- monoclinic Cu<sub>5</sub>Ni<sub>2</sub> in C2/m, -3% biaxial strain in the (001) plane: GGA-PBE longest center-to-vertex distance in the Ni coordination polyhedron 2.615 Å, strain along the (001) plane normal 3.421 %
- h-MgO in P6<sub>3</sub>/mmc, +1.5% uniaxial strain along [0001]: DFT-LDA strain energy 1.761 meV/atom, uniaxial stress (tension positive) 3.429 GPa
- cubic HgSO<sub>4</sub> in F-43m: GGA-PBEsol theoretical density 3.294 g/cm³, average nearest-neighbor distance 1.594 Å, unit-cell edge length a 8.426 Å, mean bond length between the Hg site and its 4 nearest neighbours 2.170 Å; vs experiment: HgSO4 (rhombic, Pmn21): density 6.47 g/cm³ (293 K)
- Mg2SiGeO6 in Cm: GGA-PBEsol cell volume per atom 10.5 Å³/atom
- orthorhombic ordered GeS<sub>0.5</sub>Se<sub>0.5</sub> in Pmn2<sub>1</sub>: GW (G0W0@PBE) computed bandgap 1.11 eV; vs experiment: GeS0.5Se0.5 (alloy, Pnma): band gap 1.28 eV (optical absorption)
- monoclinic CdGeAs<sub>2</sub> in Cm: PET-OMAD-S (machine-learned potential) cell volume per atom 25.7 Å³/atom
- Ge3S4Se2 in P-3m1: r2SCAN meta-GGA (remark: doubtful: it includes the strain energy of another functional's geometry) E<sub>form</sub> -0.19 eV per atom
- GeMoN2F4 in Amm2: PET-MAD-S 1.6+D3(BJ) (machine-learned potential) cell volume per atom 14.8 Å³/atom
- cubic ZnMn in Pm-3m, on the lattice of AgZn: r2SCAN meta-GGA net spin moment 2.00 μ_B/atom
- cubic HgSr in Pm-3m: GGA-PBEsol cell volume per atom 30.1 Å³/atom; vs experiment: volume 30.16 Å³/atom (diffraction)
- CeMg2Si2-type Pd<sub>2</sub>BaAs<sub>2</sub>: PET-OMat-S (machine-learned potential) (remark: doubtful: it relaxed to a cell whose proportions differ from the given one's by over 8%; without LO-TO splitting) top zone-centre optical mode 209 1/cm
- tetragonal TaRuBa<sub>2</sub>O<sub>6</sub> in P4/mmm, +1.2% biaxial strain in the (001) plane: GGA-PBEsol mean density of states in a window of roughly ±0.2 eV centred on E<sub>F</sub> 0.301 states/eV per atom, spin polarisation of the electronic states near the Fermi level -33.18 %, largest single-site spin moment (m<sub>max</sub>) 0.797 μ_B, strain energy 4.445 meV/atom, mean in-plane stress σ<sub>∥</sub> (positive = tensile) 4.615 GPa
- HfSSe, sheet: HSE06 hybrid DFT (remark: doubtful) ionization energy 6.09 eV
- rhombohedral AlInNSb in R3m: SevenNet-l3i5 (machine-learned potential) cell volume per atom 22.3 Å³/atom
- monoclinic ordered Zr<sub>0.25</sub>Ti<sub>0.75</sub>Si in Pm, -0.5% biaxial strain in the (001) plane: r2SCAN meta-GGA unit-cell edge length a 5.059 Å, lattice constant b 3.656 Å, c 6.681 Å, theoretical density 4.665 g/cm³, average nearest-neighbor distance 2.500 Å, shortest bond length from Ti to its first coordination sphere 2.562 Å
- monoclinic SiO<sub>2</sub> in C2/c, +1.5% uniaxial strain along [001]: revPBE+D3(BJ) (remark: doubtful) directional harmonic mean hole mass ⟨1/m<sub>h</sub>*⟩⁻¹ 2.027 m0
- rhombohedral RuBiO<sub>3</sub> in R3c: SevenNet-0 (machine-learned potential) (remark: doubtful: it relaxed to a cell whose proportions differ from the given one's by over 8%) lowest Γ-point phonon frequency excluding acoustic modes (imaginary reported as negative) 75.16 1/cm
- rhombohedral TiScO<sub>3</sub> in R-3c, on the lattice of ScYO3: GGA-PBEsol computed bandgap 0.00 eV
- LaBi2FeO6 in R3: rSCAN net spin moment 0.50 μ_B/atom
- beta-Sn in I41/amd: TPSS cell volume per atom 27.6 Å³/atom; vs experiment: volume 27.06 Å³/atom (298 K, diffraction)
- rhombohedral ordered Sc<sub>0.75</sub>In<sub>0.25</sub>N in R-3m: PET-MAD-S 1.6 (machine-learned potential) E<sub>form</sub> -1.65 eV per atom
- TiO<sub>2</sub>-II in Pbcn, +0.8% uniaxial strain along [001]: GFN1-xTB (tight binding) cell volume per atom 9.2 Å³/atom; vs experiment: unstrained TiO2 (P42/mnm): volume 10.38 Å³/atom (diffraction)
- orthorhombic ZnHg<sub>2</sub>S<sub>2</sub>Se in Imm2: vdW-DF-cx cell volume per atom 25.3 Å³/atom
- orthorhombic SnAuCuPd in Pmm2, -1.2% biaxial strain in the (100) plane: GGA-PBEsol mean density of states in a window of roughly ±0.2 eV centred on E<sub>F</sub> 0.356 states/eV per atom, strain energy 2.609 meV/atom, mean in-plane stress σ<sub>∥</sub> (positive = tensile) -2.027 GPa